First-principles data

compound; symmetry; system; experiment; theory; remark; result
SrCa2In2As4 (strontium calcium indium arsenide); C2/m, no. 12; -; -; r2SCAN; -; formation energy per atom -1.0 eV atom⁻¹
TaNbRu4Ir2; I4/mmm; on the lattice of TaNbRu4Ni2; -; r2SCAN; without LO-TO splitting; highest-frequency Γ mode without LO–TO splitting 280 cm-1
hcp Ba; P63/mmc; started as Cmcm; Ba (bcc, Im-3m): density = 3.6 g/cm³ (293 K); PBEsol; -; "calculated density 3.953 g/cm^3; average nearest-neighbor distance 4.336 Å; lattice parameter a 4.338 Å; cell length c 7.078 Å; shortest interatomic distance involving Ba 4.336 Å"
intermetallic W2CuPt; Pmmm, no. 47; -; -; HSE06; -; formation energy per atom 0.1 eV atom⁻¹
Ag2GeMgSe4; I-4, no. 82; -; -; r2SCAN; -; average volume per atom 26 Å3/atom
ordered Hf0.5Zr0.5Au; P4mm, no. 99; -; -; MACE-MPA-0 (machine-learned potential); -; average volume per atom 20 Å3/atom
MgTi3C (magnesium titanium carbide); Pm-3m, no. 221; -; -; HISS+SOC; -; calculated E_g 0.0 eV
Zr2CO; P4mm; -; -; PBEsol; -; bulk modulus B 225 GPa
LiCdIrH6; F-43m; -; -; HSE06; -; calculated E_g 4.4 eV
ordered Zn0.5Hg0.5Se; P3m1, no. 156; -; -; SOGGA11; -; Debye temperature Θ_D from the average sound velocity 182.7 K
intermetallic Pd4In3GaSn4; P-43m, no. 215; -; -; HSE06; -; formation energy per atom -0.5 eV atom⁻¹
intermetallic Ta5Pt; C2/m, no. 12; -; -; SevenNet-0 (machine-learned potential); -; "G_H 20.59 GPa; Hill-averaged Young's modulus 59.81 GPa; VRH Poisson's ratio 0.452; polycrystalline longitudinal sound velocity 3.725 km s⁻¹; polycrystalline shear wave velocity 1.098 km s⁻¹; Debye temperature Θ_D from the average sound velocity 142.7 K"
PdPt2TeS4Se; P1; -; -; r2SCAN+D3(BJ); -; density of states N(E) averaged over approximately E_F ± 0.2 eV 0.190 states/eV per atom
intermetallic V8Pd; I4/mmm, no. 139; at 1.5 GPa; -; PBEsol; -; density of states N(E) averaged over approximately E_F ± 0.2 eV 1.021 states/eV per atom
intermetallic Ni3PtAl4; Pmmm, no. 47; with the lattice vectors of Ru3PtAl4; -; r2SCAN; -; "average nearest-neighbor distance 2.558 Å; Ni-site bond distance averaged over the first neighbor shell 2.719 Å"
Br3ClCsCu2Tl; P1, no. 1; -; -; PBEsol; -; "lowest optical phonon frequency at Γ (imaginary shown as negative) 18.67 cm-1; one-third of the trace of the high-frequency dielectric tensor 3.830; isotropically averaged refractive index n(λ → ∞) 1.957"
ZrIrBi; F-43m; -; -; r2SCAN; -; average volume per atom 22 Å3/atom
intermetallic LaY4Cd; P4/mmm, no. 123; -; -; SevenNet-0 (machine-learned potential); -; "G_H 5.16 GPa; Hill-averaged Young's modulus 14.83 GPa; single-crystal elastic constant C11 47.62 GPa; single-crystal elastic constant C12 39.64 GPa; single-crystal elastic constant C13 35.48 GPa; single-crystal elastic constant C33 41.88 GPa"
intermetallic ZrIrZnIn; F-43m, no. 216; -; -; r2SCAN; -; lowest optical phonon frequency at Γ (imaginary shown as negative) 98.20 cm-1
rock-salt quicklime; -; [110], [001] shear strain component = +1.8%; unstrained CaO (NaCl type, Fm-3m): smallest direct gap = 6.88 eV (single crystal, 2 K, direct gap at X point); r2SCAN; -; calculated lowest direct band-gap energy E_dir 4.542 eV
MgSiSb2; I-42d; -; -; PBEsol; -; ω_max(Γ) of the simulation cell 335.6 cm-1
Zr2TaSi6 (zirconium tantalum silicide); C222, no. 21; -; -; PBEsol; -; electron-phonon resistivity at 300 K 15 uOhm cm
ScCu2O4 (scandium copper oxide); I41/a, no. 88; -; -; HSE06; -; formation energy per atom -1.6 eV atom⁻¹
ordered Ga0.25Al0.75N; Amm2, no. 38; -; -; PBEsol; -; "lowest optical phonon frequency at Γ (imaginary shown as negative) 168.7 cm-1; lattice thermal conductivity (κ_xx + κ_yy + κ_zz)/3 at 300 K 121.8 W/(m·K); average κ_L at 300 K (isotopically pure) 127.1 W/(m·K)"
BBaCu2P; I4mm, no. 107; -; -; r2SCAN+D3(BJ)-ATM; -; density of states N(E) averaged over approximately E_F ± 0.2 eV 0.423 states/eV per atom
GeKNO; Pmmn, no. 59; -; -; HSE06; -; calculated E_g 2.8 eV
gallium arsenate; I-4, no. 82; -; -; PET-OMat-S (machine-learned potential); -; "single-crystal elastic constant C44 24.06 GPa; VRH Poisson's ratio 0.211; polycrystalline longitudinal sound velocity 3.752 km s⁻¹; polycrystalline shear wave velocity 2.270 km s⁻¹; Debye temperature Θ_D from the average sound velocity 290.3 K"
orthorhombic perovskite cadmium titanate; Pnma, no. 62; -; CdTiO3 (Pna21): volume = 11.03 Å³/atom (diffraction); HSE06; -; average volume per atom 11 Å3/atom
CaAl2Te4 (calcium aluminum telluride); P4/nbm, no. 125; +1% biaxial strain in (001), no Poisson relaxation; -; TASK; -; calculated lowest direct band-gap energy E_dir 2.755 eV
RuCuZn2; Fm-3m; -; -; PBEsol; -; "density of states N(E) averaged over approximately E_F ± 0.2 eV 0.299 states/eV per atom; average band velocity magnitude at E_F 6.233 10⁵ m/s; G_H 56.29 GPa; Hill-averaged Young's modulus 152.6 GPa; single-crystal elastic constant C11 204.5 GPa; single-crystal elastic constant C12 160.8 GPa"
intermetallic InAg; P63/mmc, no. 194; -; -; r2SCAN-L; -; formation energy per atom 0.0 eV atom⁻¹
Cd2Mg2SSe3; P1, no. 1; -; -; PBEsol; -; electron effective mass 0.13 m0